Simulation summary

1. Mg₃Ta₆O₁₁ (space group P3̄m1, #164): r2SCAN average volume per atom 11.8 Å3/atom
2. ordered Rb₀.₂K₀.₈Cl (space group Cmmm, #65): r²SCAN+rVV10 average volume per atom 35.0 Å3/atom
3. Ba₃In₂O₅Cl₂ (space group I4/mmm, #139): r2SCAN average volume per atom 18.9 Å3/atom [lab value: volume 18.64 Å³/atom (diffraction)]
4. Sr₃Mn₂P₄ (space group C2/m, #12): r2SCAN average volume per atom 23.9 Å3/atom
5. K₂Mn₃V₂O₈(OH)₂ (space group C2/m, #12): r²SCAN+U average volume per atom 12.7 Å3/atom [lab value: volume 12.83 Å³/atom (293 K, diffraction)]
6. elpasolite Cs2NaScBr6 (space group Fm-3m): r²SCAN+rVV10 average volume per atom 33.1 Å3/atom
7. Y₂MnFeO₆ (space group P2₁/m, #11): r²SCAN+U average volume per atom 11.3 Å3/atom
8. LiLa(CO₃)₂ (space group C2/c, #15): r2SCAN average volume per atom 11.3 Å3/atom
9. Tl₆GeI₁₀ (space group P3̄1c, #163): r²SCAN+rVV10 average volume per atom 36.7 Å3/atom
10. AsN3S12Cl4 (space group Cm): r²SCAN+D4 average volume per atom 27.2 Å3/atom
11. NaCo₂VO₆ (space group Cm, #8): r²SCAN+U average volume per atom 11.7 Å3/atom
12. LiTa4C5 (space group I4/m): r2SCAN average volume per atom 10.9 Å3/atom
13. Na₃NiO₄ (space group Pmn2₁, #31): r²SCAN+U average volume per atom 12.4 Å3/atom
14. Co2IO6 (space group P42nm): r2SCAN average volume per atom 10.1 Å3/atom
15. LaHg₂MoF₆ (space group Fm3̄m, #225): r²SCAN+U average volume per atom 17.9 Å3/atom
16. NaBiF₄ (space group P3, #143): r²SCAN+rVV10 average volume per atom 12.9 Å3/atom